Within vdW-DF-C09, WHf2SiO8 in Pm (under 1.5 GPa pressure) is found to have a volume of 11.0 Å³ per atom.

Within PBEsol+D3(BJ), Al2Se2ClBr in Pmm2 (under biaxial strain of +1.2% in the (001) plane) is found to have a volume of 21.7 Å³ per atom.

cubic perovskite SrNbO3 in Pm-3m (-1.5% uniaxial strain along [110]) was studied in DFT-r2SCAN, where its volume equals 13.1 Å³ per atom. Measurements on unstrained SrNbO3 (Pnma) find a volume of 13.07 Å³/atom (diffraction).

Within DFT-PBEsol, the hafnium zirconium titanium oxide HfZr2TiO8 in I-4 (under biaxial strain of +3% in the (001) plane) is found to have a volume of 11.3 Å³ per atom.

Within rev-vdW-DF2, ScBN2 in C2/m is found to have a volume of 9.2 Å³ per atom.

Within SCAN, zinc-blende InP in F-43m (-1% biaxial strain in the (001) plane) is found to have a volume of 25.2 Å³ per atom. Experiment gives unstrained InP (F-43m) a volume of 25.27 Å³/atom (diffraction).

intermetallic Mn2Ni4InGa in R-3m was studied in PET-OMat-S (machine-learned potential), where its volume equals 13.0 Å³ per atom.

Within PET-OMAD-S (machine-learned potential), SnGeO4 in I-4m2 is found to have a volume of 12.1 Å³ per atom.

intermetallic BeV2Zn3 in P6_3/mmc was studied in DFT-PBE, where its volume equals 12.9 Å³ per atom.

the lead silicide Pb3Si5 in Pmm2 was studied in DFT-r2SCAN, where its volume equals 26.9 Å³ per atom.

Within MACE-MPA-0 (machine-learned potential), the zirconium rhodium bismuth antimonide Zr2Rh2BiSb in R3m (uniaxial [0001] strain of +1.5%) is found to have a volume of 21.7 Å³ per atom.

GaAl3As3P in R3m was studied in PET-MAD-S 1.6+D3(BJ) (machine-learned potential), where its volume equals 21.9 Å³ per atom.